Ta-W compound TaW4 (space group I4/mmm, #139) | mBEEF | mean atomic volume 15.7 Å^3/atom
BiSI (space group P3m1, #156) | r2SCAN+D3(BJ) (remark: without LO-TO splitting) | highest phonon wavenumber at q = 0 (without LO–TO splitting) 240 cm-1; vs experiment: BiSI (Pnma): highest zone-centre phonon 284 cm⁻¹ (film, Raman)
Ta-Fe-Rh compound TaFeRh2 (space group P4/mmm, #123) | PBEsol+SOC | total magnetic moment per atom 0.42 Bohr magnetons per atom
NaCl (space group Cmcm), on the lattice of InCl | r2SCAN+rVV10 | average nearest-neighbour interatomic distance 2.712 Å | ⟨d⟩ from the Na site to its 5 NNs 2.985 Å
Sn2GeSi9 (space group P3m1, #156), uniaxial strain ε = -1.2% along [0001] | DFT-LDA | density of states N(E) averaged over approximately E_F ± 0.4 eV 0.114 states/eV per atom
Hf-Ag compound Hf2Ag (space group I4/mmm, #139), in the Ti2Ag lattice | DFT (PBEsol) | phonon resistivity ρ_ph perpendicular to c at room temperature 19.21 micro-ohm cm | phonon-limited resistivity along the c axis at room temperature 14.82 micro-ohm cm | electron-phonon coupling parameter 0.465 | electron mean free path at room temperature 7.407 nm
ZrMo2CN2 (space group I4mm), on the lattice of ZrNb2CN2 | HSE06 hybrid DFT | theoretical band gap E_g 0.00 eV
rock salt ZnTe | HISS | theoretical band gap E_g 0.00 eV; vs experiment: ZnTe (zincblende, F-43m): band gap 2.28 eV (300 K)